Calculated properties

DFT-PBEsol run on MnFeCo3Ni3 (space group P-4m2), +2.4% equibiaxial strain in (001) finished: volume = 10.8 Å³/atom
DFT-PBEsol run on BaSrZr2O6 (space group P4/mmm) finished: volume = 14.4 Å³/atom
PBE+D4 run on LiICl2 (space group R-3m), at a pressure of 1.5 GPa finished: volume = 27.9 Å³/atom
DFT-PBEsol run on 21R-SiC, -3% [1-100] uniaxial strain finished: volume = 10.1 Å³/atom [measured: unstrained SiC (P3m1): volume = 10.34 Å³/atom (diffraction)]
rev-vdW-DF2 run on Al3Fe (space group Pm-3m) (remark: doubtful) finished: volume = 13.5 Å³/atom
DFT-PBEsol run on TaSi (space group Pnma) finished: volume = 15.1 Å³/atom
DFT (LDA) run on Al4PSb2As (space group Pmm2) finished: volume = 24.6 Å³/atom
DFT-PBE run on PdPb2 (space group I4/mcm), +3% [001] uniaxial strain finished: volume = 24.5 Å³/atom [measured: unstrained PdPb2 (I4/mcm): volume = 22.95 Å³/atom (diffraction)]
DFT-PBE run on Cd3HgZn2S6 (space group Cm) finished: volume = 24.2 Å³/atom
PET-OMat-S (machine-learned potential) run on Chevrel-type LuMo6S8, +1.2% equibiaxial strain in (0001) finished: volume = 18.2 Å³/atom
PET-MAD-S 1.6 (machine-learned potential) run on Pb4Te3Se (space group Pm-3m), +2% [110] uniaxial strain finished: volume = 34.1 Å³/atom
MACE-MPA-0 (machine-learned potential) run on Ti3NiSi4 (space group Pm) finished: volume = 14.0 Å³/atom
MACE-MPA-0 (machine-learned potential) run on anti-NiAs-type NbN, +3% [0001] uniaxial strain finished: volume = 11.0 Å³/atom [measured: unstrained NbN (P63/mmc): volume = 10.55 Å³/atom (diffraction)]
DFT-PBEsol run on theta-Al2O3 (space group C2/m), +2% [001] uniaxial strain finished: volume = 9.5 Å³/atom [measured: unstrained Al2O3 (C2/m): volume = 9.37 Å³/atom (diffraction)]
MACE-MPA-0 (machine-learned potential) run on Cs2AgTaS4 (space group Fddd), +1% uniaxial strain along [001] finished: volume = 34.7 Å³/atom [measured: unstrained Cs2AgTaS4 (Fddd): volume = 32.40 Å³/atom (diffraction)]
GFN1-xTB (tight binding) run on TiMoS3Se (space group P3m1) (remark: doubtful: it relaxed to a cell whose proportions differ from the given one's by over 8%) finished: volume = 18.1 Å³/atom
PET-OMat-S (machine-learned potential) run on Mn2IrCo (space group C2/m), +3% biaxial strain in the (001) plane (remark: not the ground state) finished: volume = 12.4 Å³/atom
DFT (r2SCAN) run on LaTi2BiO6 (space group R32) finished: volume = 12.2 Å³/atom
DFT-PBEsol run on Ba2PbSnO6 (space group P4/mmm), +0.75% uniaxial strain along [100] finished: volume = 15.0 Å³/atom
PBE+D3(BJ) run on Al2PAs (space group R3m), +1.2% biaxial strain in the (0001) plane finished: volume = 21.9 Å³/atom
DFT (r2SCAN) run on Cd2SeTe (space group R3m) finished: volume = 32.0 Å³/atom
PET-OMat-S (machine-learned potential) run on TaMo (space group Pm-3m) finished: volume = 16.8 Å³/atom
PET-MAD-S 1.6 (machine-learned potential) run on K2TlIn (space group F-43m), -1.6% [110] uniaxial strain finished: volume = 32.1 Å³/atom
PET-OMat-S (machine-learned potential) run on GdYPt2Bi2 (space group R3m) finished: volume = 25.8 Å³/atom